DFT results

Cl3In2Mn2N3 (space group P-6m2); HSE06; calculated band gap E_g: 0.00 eV
Ge3N4 (space group I-43d), (110)-plane biaxial strain: -0.75%; HSE06@PBE; calculated band gap E_g: 3.08 eV
K4O6SbTa (space group P3), uniaxial strain ε = -4.5% along [0001]; HSE06@PBE; calculated band gap E_g: 4.42 eV
AlAsInP (space group P3m1); WC; calculated band gap E_g: 0.54 eV
AlInO3 (space group R3m); GW (G0W0 from PBE); calculated band gap E_g: 3.96 eV
HfO6Pb2Zr (space group P4/mmm); r2SCAN; calculated band gap E_g: 2.91 eV
hexagonal FeSe (space group P63/mmc); PBE+D2; calculated band gap E_g: 0.00 eV
MnS2 (space group Fd-3m), uniaxial strain ε = +1.5% along [111]; PBEsol; calculated band gap E_g: 0.00 eV; vs measured: unstrained MnS2 (Pa-3): band gap 2.0 eV (approximate value quoted from Zhou et al.)